## Pt2 Rh1 Sn2 (space group P-3m1)
SevenNet-l3i5 (machine-learned potential) results
remark: without LO-TO splitting
highest optical phonon frequency at Γ: 178 cm⁻¹

## C4 Nb2 Si1 Ti1 (space group P3m1)
r²SCAN results
remark: without LO-TO splitting
highest optical phonon frequency at Γ: 733 cm⁻¹

## F1 H2 K3 (space group I4/mmm)
r²SCAN results
remark: without LO-TO splitting
highest optical phonon frequency at Γ: 742 cm⁻¹

## Co3 Mn4 Pd1 (space group Im-3m)
r²SCAN results
remark: without LO-TO splitting
highest optical phonon frequency at Γ: 315 cm⁻¹

## Bi1 Sb2 Sr2 (space group Immm), lattice parameters set to Ba2BiSb2 values
PBEsol results
remark: without LO-TO splitting
highest optical phonon frequency at Γ: 124 cm⁻¹

## antiperovskite Er3InN
MACE-MPA-0 (machine-learned potential) results
remark: without LO-TO splitting
highest optical phonon frequency at Γ: 297 cm⁻¹

## Cd1 Mg3 S3 Se1 (space group R3m)
r²SCAN results
remark: without LO-TO splitting
highest optical phonon frequency at Γ: 383 cm⁻¹

## Ba2 Ga1 Rh2 (space group R-3m)
SevenNet-0 (machine-learned potential) results
remark: without LO-TO splitting
highest optical phonon frequency at Γ: 221 cm⁻¹

## Al1 As2 Ga4 P3 (space group R3m), +3% (10-10) biaxial strain, out-of-plane dimension fixed
PBEsol results
remark: without LO-TO splitting
highest optical phonon frequency at Γ: 397 cm⁻¹

## Cu2GeS2Se (space group Imm2), -0.5% biaxial strain in the (001) plane
r²SCAN results
remark: without LO-TO splitting
highest optical phonon frequency at Γ: 389 cm⁻¹

## L12 Ni3In, uniaxial strain ε = -1% along [110]
MACE-MPA-0 (machine-learned potential) results
remark: without LO-TO splitting
highest optical phonon frequency at Γ: 236 cm⁻¹

## Br1 H1 O1 Rb2 (space group P21/m), uniaxial strain ε = -0.5% along [001]
PBEsol results
remark: without LO-TO splitting
highest optical phonon frequency at Γ: 3641 cm⁻¹

## Ba1 In1 Pt1 Zn1 (space group R3m), uniaxial strain ε = -0.75% along [0001]
PET-OMAD-S (machine-learned potential) results
remark: without LO-TO splitting
highest optical phonon frequency at Γ: 183 cm⁻¹

## Bi1 Br1 Se1 (space group P21/m), +1.12% [010]/[100] shear strain
rVV10 results
remark: without LO-TO splitting
highest optical phonon frequency at Γ: 171 cm⁻¹
lab value: Bi1 Br1 Se1 (Pnma): highest zone-centre phonon 180 cm⁻¹ (film, Raman)

## InTaO4 (space group F-43m)
HSE06 results
remark: without LO-TO splitting
highest optical phonon frequency at Γ: 1029 cm⁻¹
lab value: InTaO4 (P2/c): highest zone-centre phonon 829 cm⁻¹ (powder, Raman scattering)

## Au2 Sn2 Sr1 (space group I4/mmm)
PBEsol results
remark: without LO-TO splitting
highest optical phonon frequency at Γ: 146 cm⁻¹